First-principles data

iron platinum [Amm2]; AM05 (remark: doubtful: it includes the strain energy of another functional's geometry); formation energy: -0.09 eV atom⁻¹; vs expt.: FePt (P4/mmm): formation enthalpy -46 kJ/mol (high-temperature direct synthesis calorimetry)
WTi<sub>5</sub> [C2/m]; GGA-PBEsol; formation energy: 0.02 eV atom⁻¹
YHfAl<sub>6</sub> [P-6m2]; HSE (remark: doubtful: it includes the strain energy of another functional's geometry); formation energy: -0.40 eV atom⁻¹
Pb<sub>2</sub>Sn<sub>2</sub>ZnTe<sub>5</sub> [P3m1]; HSE; formation energy: -0.39 eV atom⁻¹